First-principles data

GGA-PBEsol predicts that cubic Mg3ZnO4 (space group No. 221) has a lattice constant a of 4.228 Å, a density of 4.444 g/cm³, a mean distance to the nearest neighbour of 2.114 Å, a shortest distance from Mg to its first shell of neighbours of 2.114 Å and a longest distance from Mg to its first shell of neighbours of 2.114 Å.

revPBE predicts that orthorhombic HfZr5Ti4Si6 (space group No. 38) (biaxially strained by +1% in the (001) plane) has a density of states within about 0.4 eV of the Fermi level of 0.612 states/eV per atom.

HSE predicts that trigonal In2Al3BN6 (space group No. 156) (in the Ga2Al3BN6 lattice) has a calculated band gap of 1.3 eV.

PBE+D3(BJ) predicts that trigonal WVS2Se2 (space group No. 156) (+2% (0001) biaxial strain, out-of-plane dimension fixed) has a net magnetic moment of 0.1 μB/atom.

DFT-LDA gives tetragonal PbCdH4 (space group No. 123) (remark: without LO-TO splitting) a highest zone-center phonon frequency of 886 cm-1.

As measured, unstrained WS2 (2H, P63/mmc) has a band gap of 1.35 eV. GW (G0W0@PBE) predicts that hexagonal tungsten disulfide (WS2) (space group No. 194) (ε_[1-100] = +1.5%, uniaxial) has a calculated band gap of 1.3 eV.

MACE-MPA-0 (machine-learned potential) predicts that rhombohedral Al5P3As2 (space group No. 160) (remark: without LO-TO splitting) has a highest zone-center phonon frequency of 434 cm-1.

In experiments on KLaTiO4 (P4/nmm), a = 3.842, c = 13.47 Å (298 K, X-ray powder diffraction). GGA-PBEsol gives Ruddlesden–Popper KLaTiO4 a lattice constant a of 3.816 Å, a lattice constant c of 13.41 Å, a density of 4.928 g/cm³ and a mean distance to the nearest neighbour of 2.108 Å.

PET-MAD-S 1.6 (machine-learned potential) predicts that RuCo2Ni2Si10 (space group I4mm) (at 4 GPa) has a volume of 13 Å³/atom.

PBEsol+SOC predicts that tetragonal MoCrNi2 (space group No. 123) (biaxially strained by +2.4% in the (001) plane) (remark: doubtful) has a density of states within about 0.2 eV of the Fermi level of 1.242 states/eV per atom and a mean Fermi velocity of 2.879 10⁵ m/s.

PET-OMat-S (machine-learned potential) predicts that orthorhombic Hf2NbCN2 (space group No. 44) has a lowest optical phonon at the zone centre (negative if imaginary) of 116.9 cm⁻¹.

When unstrained SiC (2H, P63mc) is measured, the band gap is 3.2 eV. GW (G0W0@PBE) gives 2H-silicon carbide (space group No. 186) (biaxially strained by +1.2% in the (10-10) plane) a calculated band gap of 3.0 eV.

GGA-PBEsol gives orthorhombic Cs4PF (space group No. 31) (biaxially strained by +4.5% in the (001) plane) a density of states within about 0.4 eV of the Fermi level of 0.309 states/eV per atom, an energy relative to the unstrained cell of 14.29 meV/atom and a mean in-plane stress, positive in tension of 1.112 GPa.

HSE06@PBE gives monoclinic HfGeSiO6 (space group No. 3) a calculated band gap of 6.3 eV.

Measurements on unstrained SrSnO3 (orthorhombic, Pnma) find an optical gap of 3.88 eV (powder, UV-Vis reflectance). HSE predicts that cubic strontium stannate (SrSnO3) (space group No. 221) (in the SrTiO3 lattice) has a calculated band gap of 4.6 eV.

When MoN (P63mc) is measured, the volume is 10.01 Å³/atom (diffraction). GGA-PBE predicts that NiAs-type molybdenum mononitride (space group No. 194) has a volume of 10 Å³/atom.

Measurements on unstrained CaCoSi2O6 (C2/c) find a volume of 11.09 Å³/atom (diffraction). GGA-PBEsol predicts that CaCoSi2O6 pyroxene (ε_[010] = -1%, uniaxial) has a volume of 11 Å³/atom.

GGA-PBEsol gives cubic Al3NiN (space group No. 221) (remark: doubtful) a formation energy of -0.3 eV/atom.

r²SCAN gives Co2Au (space group P63/mmc) (at 6 GPa) a density of states within about 0.2 eV of the Fermi level of 0.796 states/eV per atom, a spin polarisation near the Fermi level of -69.69 % and a largest spin moment on one atom of 2.038 μB.

GGA-PBEsol gives trigonal SnZnO2 (space group No. 156) a formation energy of -1.1 eV/atom.

GLLB-SC predicts that Ge2As2S2Te3 (space group Cm) has a calculated band gap of 0.4 eV.

r²SCAN predicts that orthorhombic Ba2PbTiO6 (space group No. 25) (-3.6% [100] uniaxial strain, lateral dimensions fixed) has a mean electron effective mass of 0.28 m_e.

GGA-PBEsol predicts that orthorhombic TaMo (space group No. 65) has a volume of 16 Å³/atom.

GGA-PBEsol predicts that Sn2ZrTiO6 (space group R3m) has a volume of 13 Å³/atom.